We ran DFT-HSE06 on HgSr₂As₂ in Cmc2₁ and found that its theoretical Eg (direct) is 0.70 eV.

When ZnSnP2O7 in P-1 is calculated with DFT-HSE06, the theoretical Eg (direct) is 5.08 eV, the ρ is 3.66 g/cc and the formation energy with respect to competing phases is 35 meV atom⁻¹.

When Bi₂S₃ in P2₁/m is calculated with r2SCAN+D4, the theoretical Eg (direct) is 1.53 eV. Measurements on Bi2S3 (Pnma) find a smallest direct gap of 1.7 eV (electrodeposited film).

We ran DFT-HSE06 on Bi₂BaO₆ in P3̄1m and found that its theoretical Eg (direct) is 2.88 eV and its theoretical energy gap including spin-orbit interaction is 2.87 eV. When Bi2BaO6 (P-31m) is measured, the band gap is 1.93 eV (PbSb2O6 type) and the band gap is 2.6 eV (powder, 295 K, diffuse reflectance).

We ran DFT-HSE06 on Bi₃LaNa₆ in R3̄m and found that its theoretical Eg (direct) is 0.75 eV, its ρ is 5.23 g/cc and its formation energy with respect to competing phases is 42 meV atom⁻¹.

We ran r2SCAN+rVV10 on RhSbAs in P21/c and found that its theoretical Eg (direct) is 0.53 eV. Measurements on RhSbAs (P21/c) find a band gap of 0.4 eV (ceramic, 300 to 500 K, approximate thermal gap, sintered sample, resistivity vs temperature).

We ran DFT-HSE06 on kappa-Al₂O₃ and found that its theoretical Eg (direct) is 7.00 eV. In experiments on Al2O3 (α (sapphire), R-3c), the band gap is 8.8 eV.

When NO₂F in Aea2 is calculated with DFT-HSE06, the theoretical Eg (direct) is 6.87 eV.

We ran DFT-HSE06 on AgAsTeO₆ in P3̄1c and found that its theoretical Eg (direct) is 2.11 eV.

When CuAgSb₂Se₄ in C2/c is calculated with DFT-HSE06, the theoretical Eg (direct) is 1.65 eV.

We ran DFT-r2SCAN on Ca2ReO4(AsO4) in I-4 and found that its theoretical Eg (direct) is 2.73 eV.

We ran DFT-HSE06 on PdRb₂Te in Cmcm and found that its theoretical Eg (direct) is 1.80 eV and its theoretical energy gap including spin-orbit interaction is 1.66 eV.

When CsGaP in P42/mcm is calculated with DFT-HSE06, the theoretical Eg (direct) is 1.64 eV.

We ran HSE06+D3 on NOPF₆ in P1 and found that its theoretical Eg (direct) is 4.77 eV, its ρ is 2.61 g/cc and its formation energy with respect to competing phases is -46 meV atom⁻¹.

We ran r2SCAN+rVV10 on Cd4ZnS5 in I-4 and found that its theoretical Eg (direct) is 1.68 eV.

We ran DFT-HSE06 on Mg16Cr3S19 in R-3m and found that its theoretical Eg (direct) is 1.28 eV.

We ran DFT-HSE06 on SnAg₃Ge₄P₆ in Fmm2 and found that its theoretical Eg (direct) is 0.75 eV.

We ran DFT-HSE06 on orthorhombic MgGeN2 in Pna21 and found that its theoretical Eg (direct) is 4.11 eV and its theoretical energy gap including spin-orbit interaction is 4.11 eV. As measured, MgGeN2 (Pna21) has a band gap of 4.28 eV (film, optical transmittance).

When HfGeI₆ in R3 is calculated with DFT-HSE06, the theoretical Eg (direct) is 2.85 eV.

We ran DFT-HSE06 on VO(OH) in R3m and found that its theoretical Eg (direct) is 2.92 eV.

We ran DFT-r2SCAN on Be₃ZnTe₄ in P4̄3m and found that its theoretical Eg (direct) is 2.26 eV.

We ran DFT-HSE06 on As₂S₃ in R3c and found that its theoretical Eg (direct) is 2.28 eV. Experiment gives As2S3 (phase not stated) a smallest direct gap of 2.8 eV (single crystal, absorption).

When Bi₂NbCs₇Sb₂ in Pmn2₁ is calculated with DFT-HSE06, the theoretical Eg (direct) is 1.30 eV.

We ran DFT-HSE06 on CaMgCd2O4 in Pmn21 and found that its theoretical Eg (direct) is 2.95 eV and its theoretical energy gap including spin-orbit interaction is 2.89 eV.

We ran DFT-HSE06 on Al₄Ga₂Sb₃As₃ in I4̄2d and found that its theoretical Eg (direct) is 1.67 eV.

When MoWS₄ in P6̄m2 is calculated with r2SCAN+rVV10, the theoretical Eg (direct) is 1.58 eV. In experiments on MoWS4 (alloy, P63/mmc), the smallest direct gap is 1.85 eV (photoluminescence).

We ran DFT-HSE06 on MnGe3O8 in Immm and found that its theoretical Eg (direct) is 2.50 eV.

We ran DFT-HSE06 on W₂NbCsSe₆ in P6̄2m and found that its theoretical Eg (direct) is 1.58 eV.

We ran DFT-r2SCAN on orthorhombic InAgS₂ and found that its theoretical Eg (direct) is 0.97 eV. Experiment gives it a band gap of 1.98 eV (300 K, polarized electroreflectance).

When AlInMgGeAs₄ in I4̄ is calculated with DFT-HSE06, the theoretical Eg (direct) is 1.17 eV.

We ran r2SCAN+rVV10 on Mg₃As₂ in Fdd2 and found that its theoretical Eg (direct) is 1.43 eV. When Mg3As2 (cubic, Ia-3) is measured, the band gap is 2.6 eV.

We ran DFT-HSE06 on SnHg₂Ag₃CsAs₄Te₂Se₁₀ in P1 and found that its theoretical Eg (direct) is 1.27 eV and its theoretical energy gap including spin-orbit interaction is 1.23 eV.